Simulation summary

HSEsol gives Zn substituting for Bi (Zn_Bi) in a sheet of Bi2Te3 (12.5% Zn-doped) (remark: doubtful) a workfunction of 5.86 eV.
DFT (PBE) gives the (100) surface of TaNbN2 [Imm2] (5.9 Å film) a workfunction of 4.20 eV.
DFT (PBEsol) predicts that a neutral P-site vacancy (V_P) (site 2 of 4) in triclinic GaAlP2 [P1, No. 1] (32 atoms per supercell) (remark: doubtful: the moment doesn't fit the electron count, so bands are partly filled on this k-mesh) has a net magnetic moment of the simulation cell (spin only) of 0.665 Bohr magnetons and a maximum spin magnetic moment on a single atom of 0.102 Bohr magnetons.
r²SCAN+D3(BJ) gives a neutral Ga interstitial in Ga3AsN2 [Cmc21] (36-atom cell, from the pure elements) a defect formation energy of 5.78 eV.
hybrid DFT (HSE06) gives an isolated sheet of rhombohedral Sb2Se2Te [R3m, No. 160] (1 layer thick) a theoretical Eg of 1.10 eV.
PET-MAD-S 1.6 (machine-learned potential) predicts that Sb substituting for Mo (Sb_Mo) in hexagonal WMoO2S2 [P-6m2, No. 187] (ε_biaxial = -1%, strain plane (0001) in the ordered-cell basis, doping level 1/4) (remark: doubtful: it includes the strain energy of another functional's geometry) has a substitution energy E_sub of 5.17 eV.
DFT (PBEsol) predicts that the (1 0 1) facet of tetragonal SrNi2Ge2 [I4/mmm, No. 139] (3.8 Å thick film) has a nearest-neighbor distance averaged over all atoms of 2.391 angstrom, a vertical distance between the film's topmost and bottommost nuclei of 3.125 angstrom and a minimum distance between any two atoms of 2.254 angstrom.
vdW-DF-cx gives TiSnS4 [P2/m] a V/N of 20.8 A^3/atom.
SevenNet-0 (machine-learned potential) predicts that Ag2Cu3Al5 [C2/m] has a formation energy per atom of -0.15 eV atom⁻¹.
DFT (r2SCAN) gives neutral H at an interstitial site (H_i) in rutile MgF2 [P42/mnm, No. 136] (24 atoms per supercell) a theoretical gap between the highest occupied and lowest unoccupied levels of 3.373 eV.
DFT (LDA) predicts that monoclinic Ta4MoWC2N4 [Cm, No. 8] (remark: doubtful: it includes the strain energy of another functional's geometry) has a formation energy per atom of -0.90 eV atom⁻¹.
DFT (PBE) gives orthorhombic ZnCdHg2S3Se [Pmm2, No. 25] a formation energy per atom of -0.40 eV atom⁻¹.
PBEsol+D3(BJ) gives the (010) surface of MgZn3O4 [Amm2] (7.9 Å film) (remark: doubtful: it includes the strain energy of another functional's geometry) a surface energy per unit area of 3.00 J/m2.
DFT (LDA) gives Zr6CN5 [C2/m] a density of states within about 0.4 eV of the Fermi energy of 0.296 states/eV per atom.
DFT (PBEsol) predicts that the (1 1 0) facet of L10 NiFe [P4/mmm, No. 123] (10.7 Å thick film) (remark: doubtful: it includes the strain energy of another functional's geometry) has a surface energy per unit area of 2.75 J/m2.
When Au (Fm-3m) is measured, the work function is 5.31 eV ((111) face). DFT (PBEsol) gives the (1 1 1) facet of body-centered cubic Au (3.7 Å thick film) a workfunction of 5.21 eV.